Calculated properties

orthorhombic W2NiB2 (#71); DFT-r2SCAN; formation energy -0.46 eV per atom
FeSbO4 (Cmmm); Boltzmann equation in r²SCAN+U; share of the lattice thermal conductivity that is tunnelling between modes at 300 K by the Boltzmann equation in r2SCAN+U 0.80 %; mean width of the phonons, as a share of their frequency, at 300 K by the Boltzmann equation in r2SCAN+U 0.98 %
tetragonal CuZnAuSiTe4 (#82); r²SCAN+rVV10; bulk modulus 59 GPa
cubic Mg3CdO4(100) surface (#221); DFT-r2SCAN; surface energy 0.75 J/m²
In2Sb2C4N2H16Se7 (C2/c); r²SCAN+rVV10; formation energy -0.31 eV per atom
hexagonal ScTi (#187); r²SCAN, from the Fermi surface; mean plasma frequency 2.54 eV
tetragonal MgHfN2 (#141); DFT-HSE06; theoretical least direct gap 1.76 eV
orthorhombic Zn3Te2Se (#44), temperature: 900, bands: hse06, doping: 19; Boltzmann transport at a constant relaxation time (r²SCAN's bands fitted to HSE06's, with spin-orbit coupling); Seebeck coefficient with 10¹⁹ holes per cm³ at 900 K from the bands alone 417 μV/K; conductivity mass with 10¹⁹ holes per cm³ at 900 K 0.59 mₑ; complexity factor with 10¹⁹ holes per cm³ at 900 K 1.8; peak power factor with holes at 900 K for 10 fs 35.8 μW/(cm K²); peak power factor with holes at 900 K for 10 fs along the best axis 50.8 μW/(cm K²); ratio of the best axis's peak power factor with holes at 900 K to the worst axis's at that doping 2.1
trigonal BaCoO2 (#152); r²SCAN+U; free path beyond which half of the heat is carried at 300 K by the Boltzmann equation in r2SCAN+U 38.3 nm; share of the heat-carrying phonons' scattering that is by four-phonon collisions at 300 K by the Boltzmann equation in r2SCAN+U 11.8 %
tetragonal Nd2BiO2 (#139); DFT-r2SCAN; volume 22.5 Å³ per atom
NaCl-type BaTe; r²SCANh; volume 44.0 Å³ per atom [experiment: volume = 42.62 Å³/atom (diffraction)]
tetragonal RbZn4P3 (#123); r²SCAN for the defects, against the other code's G0W0 band edges; p-type doping limit above G0W0's valence-band top -0.06 eV; n-type doping limit below G0W0's conduction-band bottom -0.38 eV